{"compound": "hexagonal GeSb4Te7", "method": "HSE06", "calculated width of the largest electronic gap close to EF [eV]": 0.600, "calculated energy gap between occupied and unoccupied states [eV]": 0.600, "lab value": "GeSb4Te7 (amorphous): optical gap = 0.5 eV (film, optical transmission)"}
{"compound": "YCoRuGe2(100) slab", "space_group": "#119", "system": "d_slab = 4.0 Å", "method": "rMGGAC", "remark": "doubtful", "largest single-site spin moment (m_max) [Bohr magnetons]": 1.638}
{"compound": "Zr5Ti3Co2Ag6", "space_group": "#107", "method": "r2SCAN+rVV10", "remark": "doubtful: it includes the strain energy of another functional's geometry", "enthalpy of formation [eV atom⁻¹]": -0.1}
{"compound": "AuGa", "system": "(10-10) surface slab, ca. 10 Å thick, outermost gallium exchanged for silicon", "method": "HSE06", "calculated electronic band gap [eV]": 0.0}
{"compound": "TiRhCo4", "space_group": "#216", "system": "Zr atom occupying a Ti lattice site (Zr_Ti), 1 out of 4", "method": "BLYP", "remark": "doubtful", "density of states within about 0.4 eV of the Fermi energy [states/eV per atom]": 1.315, "spin polarization near EF [%]": -59.32, "net spin magnetisation per cell [Bohr magnetons]": 24.24, "largest single-site spin moment (m_max) [Bohr magnetons]": 1.503}
{"compound": "SrLa5In6", "space_group": "#71", "method": "PBEsol", "density of states within about 0.4 eV of the Fermi energy [states/eV per atom]": 0.764}
{"compound": "Hf2S3", "space_group": "#148", "method": "HISS", "density of states within about 0.2 eV of the Fermi energy [states/eV per atom]": 0.260}
{"compound": "Pd3Ni3GeSi2", "space_group": "P-62m", "method": "HSE06", "remark": "doubtful: it includes the strain energy of another functional's geometry", "enthalpy of formation [eV atom⁻¹]": -0.7}
{"compound": "AsTe2(10-11) slab", "space_group": "#164", "system": "d_slab = 15.0 Å", "method": "HISS", "remark": "doubtful", "density of states within about 0.2 eV of the Fermi energy [states/eV per atom]": 0.352}
{"compound": "TaPdTe5", "space_group": "#63", "system": "atomically thin sheet, 2-layer stack", "method": "rev-vdW-DF2", "calculated electronic band gap [eV]": 0.0, "lab value": "bulk TaPdTe5 (layered orthorhombic, Cmcm): band gap = 0 eV (metallic, no gap)"}
{"compound": "NbCr4Ga", "space_group": "#216", "method": "AM05", "density of states within about 0.4 eV of the Fermi energy [states/eV per atom]": 0.632}
{"compound": "MoIrRh3Ni3", "space_group": "#115", "method": "PBEsol+DMFT", "calculated electronic band gap [eV]": 0.0}
{"compound": "SrCa2Cu3O6", "space_group": "#12", "method": "r2SCAN", "bulk modulus [GPa]": 131}
{"compound": "Sc2ZrO", "space_group": "Cmmm", "system": "(100) surface, 9.5 Å film", "method": "MACE-MPA-0 (machine-learned potential)", "surface energy [J/m^2]": 1.2}
{"compound": "LiAg3Ru2O6", "space_group": "#12", "method": "PBEsol+SOC", "density of states within about 0.4 eV of the Fermi energy [states/eV per atom]": 0.443, "largest single-site spin moment (m_max) [Bohr magnetons]": 1.414, "maximum on-site orbital magnetic moment (absolute value) [Bohr magnetons]": 0.039}
{"compound": "Ti2MoMn3", "space_group": "#123", "method": "r2SCAN", "lowest Γ-point phonon frequency excluding acoustic modes (imaginary reported as negative) [cm^-1]": 115.3}
{"compound": "KBa3Nb4O12", "space_group": "#123", "system": "neutral vacancy on the Ba sublattice (V_Ba) (site 3 of 3), 40 atoms per supercell, pure elements as reference", "method": "r2SCAN+SOC", "remark": "doubtful", "E_form [eV]": 3.6}
{"compound": "FeCo8(100) slab", "space_group": "#139", "system": "d_slab = 3.7 Å", "method": "vdW-DF-cx+SOC", "magnetic moment [μB per atom]": 1.8}
{"compound": "BeHg2Te3", "space_group": "P3m1", "method": "PBEsol", "enthalpy of formation [eV atom⁻¹]": -0.1}
{"compound": "Sn2Ge2SeTe3", "space_group": "#160", "system": "Au atom occupying a Ge lattice site (Au_Ge) (next to 3 Se and 3 Te), 1 out of 8", "method": "PBEsol", "substitution energy E_sub [eV]": 0.6}
{"compound": "YZr2Ga9", "space_group": "#123", "system": "neutral vacancy on the Ga sublattice (V_Ga) (site 3 of 4), 24 atoms per supercell, pure elements as reference", "method": "r2SCAN+SOC", "remark": "doubtful: it includes the strain energy of another functional's geometry", "E_form [eV]": 0.6}
{"compound": "MnAl", "space_group": "Pmma", "system": "(100) surface, 14.9 Å film", "method": "HSE06", "density of states within about 0.2 eV of the Fermi energy [states/eV per atom]": 0.393, "spin polarization near EF [%]": -28.26, "largest single-site spin moment (m_max) [Bohr magnetons]": 3.901}
{"compound": "Ba3In2WO9", "space_group": "#164", "system": "neutral vacancy on the Ba sublattice (V_Ba) (site 1 of 2), supercell of 45 atoms", "method": "r2SCAN", "net spin magnetisation per cell [Bohr magnetons]": 2, "largest single-site spin moment (m_max) [Bohr magnetons]": 0.299}
{"compound": "La2AuCu4Si3", "space_group": "#21", "system": "Ga atom occupying a Si lattice site (Ga_Si) (4-fold site), 1 out of 9", "method": "PBEsol", "substitution energy E_sub [eV]": 0.0}
{"compound": "Mo5Cr3N8", "space_group": "#25", "system": "neutral vacancy on the Mo sublattice (V_Mo) (site 4 of 4), supercell of 32 atoms", "method": "HSE06", "density of states within about 0.4 eV of the Fermi energy [states/eV per atom]": 0.185, "spin polarization near EF [%]": 36.99, "net spin magnetisation per cell [Bohr magnetons]": 9.825, "largest single-site spin moment (m_max) [Bohr magnetons]": 2.535}
{"compound": "La2CoPtO6", "space_group": "P21/c", "system": "In substituting for Co, 1 in 4", "method": "HISS", "remark": "doubtful: the run may have ended in a false, metastable or unconverged electronic or spin state", "calculated width of the largest electronic gap close to EF [eV]": 2.749, "calculated energy gap between occupied and unoccupied states [eV]": 0.000}
{"compound": "Ag2Cr2SnS6(010) slab", "space_group": "#12", "system": "d_slab = 10.7 Å", "method": "HSE06", "calculated electronic band gap [eV]": 2.0}
{"compound": "scheelite-type SrMoO4", "space_group": "I41/a", "method": "PET-OMat-S (machine-learned potential)", "atomic volume [A^3/atom]": 15, "lab value": "volume = 14.55 Å³/atom (diffraction)"}
{"compound": "Mg2Pd3Sn3", "space_group": "#193", "system": "Li atom occupying a Mg lattice site (Li_Mg), 1 out of 8", "method": "r2SCAN", "lattice parameter along the a axis [Å]": 7.925, "length of lattice vector c [Å]": 5.726, "average distance from the impurity site to the 14 nearest atoms [Å]": 2.994, "lattice volume change on a per-atom basis [%]": -0.874}
{"compound": "L12 TiIr3", "method": "HSE06", "density of states within about 0.4 eV of the Fermi energy [states/eV per atom]": 0.546}
{"compound": "BaZrN2", "space_group": "#122", "system": "C atom occupying a N lattice site (C_N), with 25% carbon", "method": "PBEsol", "net spin magnetisation per cell [Bohr magnetons]": 0.974, "largest single-site spin moment (m_max) [Bohr magnetons]": 0.413}
{"compound": "Ca2PdIn8", "space_group": "#123", "system": "Ti atom occupying a Ca lattice site (Ti_Ca), with 12.5% titanium", "method": "HSE06", "density of states within about 0.4 eV of the Fermi energy [states/eV per atom]": 0.382}